According to PBE, the (11-20) surface of SnGe2SeTe2 (P3m1) (4.2 Å film) has a calculated minimum direct band gap of 0.898 eV.
As measured, PbI2 (P63mc) has an optical gap of 2.58 eV (nanostructure, 3 layers, 3 nm, 4 K, exciton photoluminescence peak wavelength). At the LDA level, an atomically thin sheet of 6R-PbI$_2$ (R$\bar{3}$m, #166) (3-layer stack) shows a calculated minimum direct band gap of 2.183 eV.
At the HSE06 level, the (001) MgTaNbO$_6$ surface (P$\bar{4}$2$_1$m, #113) (t$_{film}$ = 9.2 Å) shows a calculated minimum direct band gap of 3.308 eV.
At the revPBE level, the (11$\bar{2}$0) InGaAlP$_3$ surface (P3m1, #156) (t$_{film}$ = 8.0 Å) shows a calculated minimum direct band gap of 1.681 eV.
According to PBEsol, a (0001) thin film of Ge$_3$N$_4$ (roughly 8 angstroms thick) has a calculated minimum direct band gap of 0.677 eV.
At the rev-vdW-DF2 level, an atomically thin sheet of FeC$_2$N$_2$Te$_2$ (C2/m, #12) (thickness 1 layer) shows a calculated minimum direct band gap of 0.974 eV.
At the PBEsol level, BaTaSbO$_6$ (P312, #149) shows a calculated minimum direct band gap of 2.737 eV.
At the HSE06 level, the (010) Pb$_3$Se$_2$Te surface (P2$_1$/m, #11) (t$_{film}$ = 4.4 Å) (remark: doubtful) shows a calculated minimum direct band gap of 2.030 eV.
At the PBE level, a sheet of GaNbS2Se2 (Pm) (1 layer) (remark: doubtful: the gap is so narrow that the bands may be crossed or inverted) shows a calculated minimum direct band gap of 0.073 eV.
According to HSE06@PBE, the (11$\bar{2}$0) AlBNP surface (P3m1, #156) (t$_{film}$ = 7.9 Å) has a calculated minimum direct band gap of 2.491 eV.
At the HSE06@PBE level, an atomically thin sheet of W$_3$S$_3$TeSe$_2$ (Cm, #8) (thickness 1 layer) shows a calculated minimum direct band gap of 2.175 eV.
At the WC level, the (010) GaAlNP surface (Cm, #8) (t$_{film}$ = 5.2 Å) shows a calculated minimum direct band gap of 1.270 eV.